Simulation summary

As measured, bulk CdTe (phase not stated) has a band gap of 1.5 eV (unstressed). Calculations on a (001)-oriented surface of CdTe (cadmium telluride) (Pnma, no. 62) (film 11.5 angstroms in thickness) with r2SCAN yield a calculated band-gap energy of 1.65 eV.
Measurements on HfPd2Al (Fm-3m) find a band gap of 0 eV (L2_1, a metal, no gap). Calculations on Heusler HfPd₂Al (Fm-3m, no. 225) with MGGAC yield a calculated band-gap energy of 0.00 eV.
With HSE06, we obtain for Hf₆Sn₂Ge (hafnium tin germanide) (P-62m, no. 189) a calculated band-gap energy of 0.00 eV.
With HSE06, we obtain for MnPt₇Ge₂ (manganese platinum germanide) (I4/mmm, no. 139) a calculated band-gap energy of 0.00 eV.
Calculations on intermetallic Ti₂Pt₂Pd (P4/mbm, no. 127) with HSE06 yield a calculated band-gap energy of 0.00 eV.
With HSE06, we obtain for the (010) Pb₅S₂SeTe₂ surface (C2/m, no. 12) (film 6.5 angstroms in thickness) a calculated band-gap energy of 0.57 eV.
Calculations on Nb₂Sn₃S₇Se₃ (Cm, no. 8) with HISS yield a calculated band-gap energy of 0.41 eV.
Calculations on Al₈SiCN₄S₂ (Amm2, no. 38) with HSE12s yield a calculated band-gap energy of 0.00 eV.
In the lab, bulk LaScO3 (Pnma) shows a band gap of 6.0 eV (onset of optical conductivity). With HISS, we obtain for a (11-20)-oriented surface of LaScO₃ (lanthanum scandium oxide) (P-6m2, no. 187) (film 14.8 angstroms in thickness) a calculated band-gap energy of 2.35 eV.
Calculations on the (100) B₂NP surface (Pmn2₁, no. 31) (film 4.3 angstroms in thickness) with HSE06 yield a calculated band-gap energy of 1.73 eV.
Calculations on a (11-20)-oriented surface of V₂GaC (vanadium gallium carbide) (P6₃/mmc, no. 194) (film 5.8 angstroms in thickness) with r²SCAN+SOC yield a calculated band-gap energy of 0.00 eV.
Calculations on Mg₃MoN₃ (magnesium molybdenum nitride) (Cmcm, no. 63) with HSE06 yield a calculated band-gap energy of 0.00 eV.
Calculations on KCuSe (potassium copper selenide) (P6₃/mmc, no. 194) with PBEsol yield a calculated band-gap energy of 0.21 eV.
With HSE06, we obtain for SrPbCu₄O₆ (strontium lead copper oxide) (C2/m, no. 12) a calculated band-gap energy of 0.00 eV.
Calculations on La₃YRu₄Pb₄Si₄ (Cm, no. 8) with HSEsol yield a calculated band-gap energy of 0.00 eV.
Calculations on a (100)-oriented surface of RhAg₂F₈ (rhodium silver fluoride) (C2/m, no. 12) (film 4.8 angstroms in thickness) with r2SCAN yield a calculated band-gap energy of 0.00 eV.